DFT results

According to BLYP, the L10 iron palladium(110) surface (3.8 Å slab) has a work function φ of 4.11 eV.

As measured, Lu2O3 (Ia-3) has an electron affinity of 2 eV. At the PBEsol level, the hexagonal lutetia(0001) surface (11.5 Å slab) shows a CBM depth below vacuum of 2.99 eV.

At the PBEsol level, a (010)-oriented film of TaW (t$_{film}$ ≈ 9 Å, surface ∥ parent {110}_cubic, outermost Ta → Ti) shows a mean density of states in a window of roughly ±0.2 eV centred on E$_{F}$ of 1.284 states/eV per atom.

At the PBE level, the (11-20) surface of CoFe in R-3m (6.4 Å film) shows a mean density of states in a window of roughly ±0.2 eV centred on E$_{F}$ of 1.288 states/eV per atom, a spin polarization ratio near the Fermi energy of -73.54 % and a largest local spin magnetic moment μ$_{spin}$ of 2.924 μ_B.

According to PBEsol+D3(BJ), a nanosheet of indium monosulfide in P6$_{3}$/mmc (2-layer slab) has a CBM depth below vacuum of 4.78 eV.

In experiments on bulk Si (diamond structure, Fd-3m), the band gap is 1.1 eV (0 K). At the LDA level, the beta-tin silicon(001) surface (10.6 Å slab) shows a calculated band gap E$_{g}$ of 0.00 eV.

At the r2SCAN level, the (100) surface of RuB2 in Pmmn (10.0 Å film) shows an average nearest-neighbor distance ⟨d$_{NN}$⟩ of 1.898 Å, a separation of the film's two opposite outermost atomic planes of 8.467 Å and a shortest interatomic distance d$_{min}$ of 1.710 Å.

According to PET-OMat-S (machine-learned potential), the $\mathrm{V_{Ti}}^{0}$ defect (site 1 of 3) in Ti$_{4}$Pt$_{4}$Ge$_{3}$Si in Amm2 (24-atom cell, chemical potentials of the pure elements) has a formation energy of 3.80 eV.

According to vdW-DF, the WC-type niobium mononitride(11-20) surface (5.9 Å slab) has a mean density of states in a window of roughly ±0.2 eV centred on E$_{F}$ of 0.658 states/eV per atom.

At the PBEsol level, MgZnGe$_{2}$O$_{6}$ in Cm shows a crystallographic density D$_{x}$ of 4.963 g/cm^3, an average nearest-neighbor distance ⟨d$_{NN}$⟩ of 1.819 Å, an a of 12.77 Å, a lattice parameter b of 3.045 Å, a lattice parameter c of 5.819 Å and a cell angle beta (conventional cell) of 101.9 deg.

According to PET-MAD-S 1.6 (machine-learned potential), the Hg$_{2}$SeTe(11-20) surface in R3m (6.7 Å slab) has a surface energy γ of 0.21 J m⁻².

According to PBE, a sheet of WSSe in P-3m1 (1 layer) (remark: doubtful) has an IP of 5.77 eV.

According to rev-vdW-DF2, the $\mathrm{Te_{Ge}}^{0}$ defect (next to 6 Te) in SnGe$_{2}$SeTe$_{2}$ in P3m1 (24-atom simulation cell) (remark: doubtful: the moment doesn't fit the electron count, so bands are partly filled on this k-mesh) has a total magnetic moment per cell of 1.584 μ_B and a largest local spin magnetic moment μ$_{spin}$ of 0.299 μ_B.

At the PBEsol level, the LaIrP(110) surface in I4$_{1}$md (4.4 Å slab) shows a surface energy γ of 1.21 J m⁻².

According to MACE-MPA-0 (machine-learned potential), the $\mathrm{V_{Cd}}^{0}$ defect (next to 4 S) in Cd$_{2}$SSe in P3m1 (32-atom cell, chemical potentials of the pure elements) has a formation energy of 2.59 eV.

According to PBEsol, the $\mathrm{Mg_{i}}^{0}$ defect in MgZnO$_{2}$ in P3m1 (+2% biaxial (0001) strain, 36-atom supercell, elemental reference states) has a formation energy of 2.23 eV.

At the PBEsol level, the L11 NiCu(11-20) surface (6.2 Å slab) shows an average nearest-neighbor distance ⟨d$_{NN}$⟩ of 2.394 Å, a separation of the film's two opposite outermost atomic planes of 4.921 Å and a shortest interatomic distance d$_{min}$ of 2.336 Å.

At the rev-vdW-DF2 level, a nanosheet of ReSTe in R3m (4-layer slab) shows a mean density of states in a window of roughly ±0.2 eV centred on E$_{F}$ of 0.840 states/eV per atom.

Experimentally, VNi2 (Immm) has a volume of 11.57 Å³/atom (diffraction). According to LDA, Pt2Mo-type VNi$_{2}$ has an atomic volume of 10.7 Å3/atom.

According to PBEsol, FePtNi$_{2}$ in Pmmm (remark: without LO-TO splitting) has a highest Γ-point phonon frequency of 253 cm^-1.

Experimentally, NiI2 (R-3m) has a formation enthalpy of -90 kJ/mol (trigonal, 298 K). At the MACE-MPA-0 (machine-learned potential) level, CdCl2-type nickel(II) iodide in R-3m (remark: not the ground state; doubtful: it includes the strain energy of another functional's geometry) shows a formation energy from the elements of -0.25 eV/atom.

Experimentally, undoped GaP (cubic, F-43m) has a band gap of 2.26 eV (300 K). At the LDA level, a neutral Ga vacancy in GaP in R-3m (28-atom cell) shows a calculated maximum bandgap in the neighbourhood of the Fermi energy of 0.235 eV and a calculated ε(lowest unoccupied) − ε(highest occupied) of 0.000 eV.

According to r²SCAN+rVV10, a nanosheet of InGaSe$_{2}$ in R3m (1 monolayer) (remark: doubtful) has an IP of 6.13 eV.

At the PET-OMAD-S (machine-learned potential) level, CsKGe$_{2}$I$_{6}$ in R3m shows a highest Gamma-point phonon wavenumber of the calculated cell of 162.2 cm^-1.